First-principles data

Within HSE06 with spin-orbit coupling, on the junction's k-mesh, Mg2InSbSe2 (space group Imm2, #44) (donors: 5, acceptors: 5, bias: 0.3) is found to have a theoretical band gap of the junction material with spin-orbit coupling of 1.68 eV.
Nd2Zr3O9 (space group P-1, #2) was studied in r²SCAN, where its ρ equals 6.41 g/cm^3 and its energy relative to competing phases equals 34 meV atom⁻¹.
Within r2SCAN+rVV10, Be2PoTe (space group P-4m2) (temperature: 300) is found to have a largest eigenvalue of κ_lat (r2SCAN, phonon BTE, T = 300 K) of 50.78 W m⁻¹ K⁻¹, a mean κ_lat at 300 K with no phonon–isotope scattering (r2SCAN phonon BTE) of 55.74 W m⁻¹ K⁻¹, a four-phonon contribution to the total scattering rate of heat-carrying phonons at 300 K (BTE, r2SCAN) of 9.3 %, a MFP below which phonons contribute 50% of κ_lat at 300 K (r²SCAN, BTE) of 173.0 nm, a κ_ph,a (300 K, r2SCAN BTE) of 50.78 W m⁻¹ K⁻¹ and a b-axis lattice thermal conductivity at 300 K from the Boltzmann transport equation with r2SCAN of 50.78 W m⁻¹ K⁻¹.
Within HSE, Ba2Sn (space group Fm-3m, #225) is found to have a theoretical direct band gap of 0.50 eV.
Ca4MgNi3H12 (space group Im-3m) was studied in r²SCAN, where its smallest principal value of ħω_p equals 3.57 eV, its plasma frequency anisotropy ω_p,mid/ω_p,max along the principal axes equals 1, its total solar absorptance of a smooth, flat surface equals 57 %, its visible light transmission (VLT) at 10 nm film thickness equals 44 %, its plasmonic quality factor −ε_1/ε_2 at 633 nm equals 0.00 and its spectral reflectance at 633 nm equals 39 %.
Within r2SCAN, for the best-conducting or the mean polarisation, Sc5Hf2N7 (space group C2/m) is found to have a lowest plasmon energy ħω_p (highest-conductivity or averaged polarization) of 1.98 eV.
Within HSE06 with spin-orbit coupling where it matters, at 300 K, MgIn2S4 (space group R-3m) is found to have a HSE06 electron DOS mass of 0.75 m₀.
Within Boltzmann equation in the hybrid HSE06, with P's mass set to 10.8, boron subphosphide (space group R-3m, #166) (temperature: 300, grain: 20, mass of: P, mass: 10.8) is found to have a wave-like tunneling fraction of κ_L at 300 K from the HSE06 Boltzmann transport equation with one element's atomic mass altered of 0.16 %, a four-phonon scattering fraction for heat-carrying phonons at 300 K (BTE, HSE06, one element's mass changed) of 0.70 %, a phonon mean free path at 50% cumulative lattice thermal conductivity at 300 K (BTE, HSE06, one element's mass changed) of 652.5 nm, an a-axis lattice thermal conductivity at 300 K (BTE, HSE06, atomic mass of one element modified) of 222.72 W m⁻¹ K⁻¹, a HSE06 phonon thermal conductivity in the b direction at 300 K from Boltzmann transport theory with one element's mass artificially altered of 222.72 W m⁻¹ K⁻¹ and a lattice thermal conductivity along the c axis at 300 K (BTE, HSE06) with the atomic mass of one element altered of 219.56 W m⁻¹ K⁻¹.
The (201) surface of FeGa (space group P4/mmm) was studied in r²SCAN, where its surface energy equals 1.39 J m⁻².
magnesium tungsten oxide (space group C2/m, #12) was studied in r2SCAN+U (remark: without LO-TO splitting), where its highest optical phonon frequency at Γ equals 1014 cm-1. When MgWO4 (P2/c) is measured, the highest zone-centre phonon is 917 cm⁻¹ (Raman spectroscopy).
mercury(II) sulfate (space group Pmn21, #31) was studied in r2SCAN+rVV10, where its K_0 equals 79 GPa.
Within DFT-LDA, Li2BaGaAlO2N2 (space group P2/m, #10) is found to have a K_0 of 115 GPa.
Within r2SCAN+U, TiTa2O6 (space group P42/mnm, #136) is found to have a lowest optical phonon frequency of 52 cm-1.
CoGaV3Se8 (space group R3m) was studied in HSE, where its theoretical direct band gap equals 1.36 eV.
Within HSE, SiS2 (space group I41/a) is found to have a V/N of 30.2 Å^3/atom. In the lab, SiS2 (I-42d) shows a volume of 21.34 Å³/atom (diffraction).
orthorhombic CaVO3 (space group Pnma) was studied in r²SCAN, where its V/N equals 10.7 Å^3/atom.